At the HSE06 level, Ta$_2$Ba$_3$O$_8$ (R$\bar{3}$m) shows a volume of 17.6 Å³ per atom. According to r2SCAN, a neutral W vacancy defect (Vac$_\text{W}$) in Ru$_5$Tc$_2$W (Amm2) (in the tungsten-rich limit) has a formation energy of 3.31 eV. According to r2SCAN, the pyrochlore Sn$_2$Lu$_2$O$_7$(331) surface (remark: may be polar) has a surface energy of 1.52 J/m². At the r2SCAN level, InMoHf$_2$ (P4/mmm) shows a density of 11.81 g/cm³, an energy above competing phases of -63 meV/atom, a cohesive energy of 5.46 eV/atom and a states at Fermi level of 0.51 per eV per atom. According to r2SCAN, Na16Pt7ZrH16F64 (C2/m) has a density of 4.25 g/cm³, an energy above competing phases of 3 meV/atom and a cohesive energy of 3.73 eV/atom. At the HSE06 level, ZnSr$_2$TeO$_6$ (C2/m) shows a calculated band gap of 3.60 eV. In experiments on it, the band gap is 4.14 eV (powder, 298 K, diffuse reflectance). According to HSE06, TaBa$_2$Li$_3$N$_4$ (C2/c) has a calculated band gap of 3.41 eV. At the r2SCAN level, wurtzite-derived Mg$_2$SbN$_3$ (Cmc2$_1$) shows an energy of the cheapest swap of two unlike atoms of 2.55 eV. According to RPBE, the CdIr$_2$Tm$_3$(110) surface (P4/mmm) (slab: large) has an adsorption energy of OH by RPBE of -1.35 eV, an adsorption energy of OOH by RPBE of 2.18 eV and an adsorption energy of OH less that of OOH by RPBE of -3.534 eV. At the r2SCAN level, Al$_6$Ge$_5$ (R$\bar{3}$c) shows a formation energy of 0.04 eV per atom. According to r2SCAN, a neutral Cu vacancy defect (Vac$_\text{Cu}$) in CuIrCa (Imma) has a change of the net moment by a vacancy of -0.67 μB. According to HSE06, PrBi7Sn6O24 (P1) (remark: without spin-orbit coupling) has a least vertical distance from the electrons' band to the next, near its edge, in HSE06, up to 5 eV of 0.38 eV. According to r2SCAN, VTa$_{44}$B$_{90}$ (C2/m) has a density of 12.15 g/cm³, an energy above competing phases of 63 meV/atom, a cohesive energy of 7.44 eV/atom and a states at Fermi level of 0.30 per eV per atom. According to r2SCAN, Nb$_4$SrO$_6$ (P4/mmm) has a calculated band gap of 0.00 eV. According to r2SCAN, Zr2NTe (P63/mmc) has a bulk modulus of 144 GPa. According to r2SCAN, Mg8CrPd40Sb7 (I4/mmm) (no spin) has a formation energy of -0.44 eV per atom. At the r2SCAN+rVV10 level, CdTl$_2$GeSe$_4$ (I$\bar{4}$2m) shows a net magnetic moment of 0.00 μB per atom. According to r2SCAN, GaRhZr$_4$ (I422) has a surface energy of the lowest termination of the easiest face of 1.72 J/m² and a work function of the lowest termination of the easiest face of 3.76 eV. At the HSE06 level, MgCu$_2$SiTe$_3$S (Cm) shows a net magnetic moment of 0.00 μB per atom. According to r2SCAN+rVV10, Ga$_5$Mg$_3$Sr$_4$ (P6$_3$/mmc) has a bulk modulus of 38 GPa. According to the study of a defect (r2SCAN+rVV10, against HSE06's band edges), a N vacancy defect (Vac$_\text{N}$) in PbCN$_2$ (Pnma) has a defect's formation energy in mid-gap, under the growth that favours it of 0.92 eV. At the r2SCAN+rVV10 level, WLa$_6$O$_{12}$ (R$\bar{3}$) shows a density of 6.66 g/cm³, an energy above competing phases of -8 meV/atom and a cohesive energy of 7.12 eV/atom. According to r2SCAN, FeP$_4$ (C222$_1$) has a volume of 14.1 Å³ per atom. In experiments on it, the volume is 14.13 Å³/atom (diffraction). At the r2SCAN+rVV10 level, GaCdAsS (Pca2$_1$) shows a density of 5.08 g/cm³, an energy above competing phases of 19 meV/atom and a cohesive energy of 3.21 eV/atom.